Calculated properties

Crystal & Symmetry & System & Theory & Remark & Result & observed \\
\hline
GeSi2N4 & P21/m & (010) surface, 7.5 Å film & GLLB-SC & - & computed energy band gap 2.4 eV & - \\
fcc Pd(111) slab & - & 6.8 Å slab & PBE & - & surface energy per unit area 1.4 J/m^2 & Pd (fcc, Fm-3m): mean surface energy = 2.1 J/m² \\
beta-Sn3N4(0001) slab & - & 5.2 Å slab & LDA & doubtful: the cell's symmetry or starting geometry may have kept it from a lower structure & ionization potential 5.8 eV & Sn3N4 (Fd-3m): ionisation energy = 5.9 eV (film) \\
delta-Ga2O3 & - & fluorine substituting for oxygen (F_O), 1/24 substitution & PBE & doubtful & substitution energy 0.5 eV & - \\
CuPt-ordered Ga2PAs(11-20) slab & R3m & 3.9 Å slab & HSEsol & - & computed energy band gap 2.4 eV & bulk Ga2PAs (alloy, F-43m): band gap = 2.0 eV (300 K) \\
B2 MnNi(110) slab & - & 10.1 Å slab & PBE & doubtful: it includes the strain energy of another functional's geometry & surface energy per unit area 1.7 J/m^2 & - \\
Co & Fm-3m & - & PBEsol & - & density of electronic states g(E) within roughly 0.2 eV on either side of the Fermi level 1.142 states/eV per atom; mean magnitude of the group velocity on the Fermi surface 3.742 10⁵ m/s; spin polarisation of the electronic states near the Fermi level -73.82 %; maximum spin magnetic moment on a single atom 1.612 μB & Co (cubic close-packed (fcc), nanocrystalline, Fm-3m): ordered moment = 1.8 μB (film, 21.6 nm, for Co, 300 K, SQUID magnetometry) \\
ZrS & Pmmn & under +1% of biaxial strain in the (100) plane & r2SCAN & - & density of electronic states g(E) within roughly 0.4 eV on either side of the Fermi level 0.569 states/eV per atom & - \\
Cd3Pd & - & thin film exposing the (111) face, ca. 7 Å thick & PBEsol & - & computed energy band gap 0.0 eV & - \\
MoSeTe & R3m & sheet, 1 layer & MACE-MPA-0+D3(BJ) (machine-learned potential) & - & energy of cleavage 0.6 J/m^2 & - \\
Al4Mg & P-1 & lead substituting for magnesium (Pb_Mg), 1/7 substitution & PET-OMat-S (machine-learned potential) & - & substitution energy 0.9 eV & - \\
ZnSnN2 & P-6m2 & (11-20) surface, 3.6 Å film & PBEsol & - & mean NN distance 2.019 angstrom; geometric slab thickness excluding atomic radii 2.005 angstrom; smallest interatomic separation 1.976 angstrom & - \\
TaC & - & thin film exposing the (001) face, ≈13 Å thick, Ta → Mo substitution at the outermost Ta sites & PBE & - & mean NN distance 2.165 angstrom; out-of-plane distance between the outermost atoms 11.24 angstrom; nearest-neighbor distance between a substituted site and the rest of the film 2.035 angstrom & - \\
HfSiC2(11-20) slab & P3m1 & 10.1 Å slab & PBEsol & - & surface energy per unit area 1.5 J/m^2 & - \\
NbVN2 & P3m1 & - & PET-OMat-S (machine-learned potential) & - & formation energy -0.8 eV per atom & - \\
YSc2InN4 & I-4m2 & (100) surface, 4.7 Å film & PBE & - & surface energy per unit area 0.8 J/m^2 & - \\
AlYO3(11-20) slab & R-3c & 8.0 Å slab & HSE06@PBE & - & ionization potential 7.7 eV & - \\
Mn2CaGe2(100) slab & I4/mmm & 5.9 Å slab & PBEsol & - & work function φ 3.8 eV & - \\
Ni2PtFe & Pmmm & - & PBEsol & - & Poisson's ratio (Voigt–Reuss–Hill average) 0.330; longitudinal wave velocity of the polycrystalline aggregate 5.223 km s⁻¹; transverse elastic wave velocity in the polycrystal 2.631 km s⁻¹; θD from elastic constants 384.4 K & - \\
L10 CoNi & P4/mmm & (110) surface, 10.3 Å film & LDA & doubtful: it includes the strain energy of another functional's geometry & surface energy per unit area 3.1 J/m^2 & - \\
TaHgS2 & R-3m & (11-20) surface, 6.6 Å film & PET-MAD-S 1.6 (machine-learned potential) & - & surface energy per unit area 0.5 J/m^2 & - \\
Ta2SiGe & Pmm2 & - & PBEsol & - & density of electronic states g(E) within roughly 0.4 eV on either side of the Fermi level 0.381 states/eV per atom & - \\
rocksalt TiN & - & carbon substituting for nitrogen (C_N), 1/16 substitution & PBEsol & - & substitution energy 1.8 eV & - \\
Ni2GeSi & P21 & (001) surface, 13.8 Å film & PBEsol & - & surface energy per unit area 1.0 J/m^2 & - \\
MoNbSe4 & Pmmn & 2D sheet, 1 ML & PBE+D3(BJ) & - & energy of cleavage 0.6 J/m^2 & - \\
In2GaAl2As5 & R3m & (11-20) surface, 8.3 Å film & PBEsol & - & electron affinity χ 4.1 eV & - \\
Co2AsI(11-20) slab & P-6m2 & 9.0 Å slab & PBEsol & - & surface energy per unit area 0.6 J/m^2 & - \\
MgCd3O4 & Amm2 & - & SevenNet-l3i5 (machine-learned potential) & - & V/N 16 Å³ per atom & - \\
CdI2-type HfS2 & - & 2D sheet, 3-layer slab & HSE06@PBE & - & electron affinity χ 4.8 eV & - \\
V3Nb3As2 & R32 & - & PBEsol & - & V/N 15 Å³ per atom & - \\
Sn2GeSi & P3m1 & neutral vacant silicon site (Va_Si) (next to 1 Ge and 3 Sn), supercell size: 32 atoms, reference: pure elements & r2SCAN & - & defect formation energy 1.4 eV & - \\
Ga2TeSe & P-6m2 & - & PBE+D3(BJ) & - & bulk modulus B0 29 GPa & - \\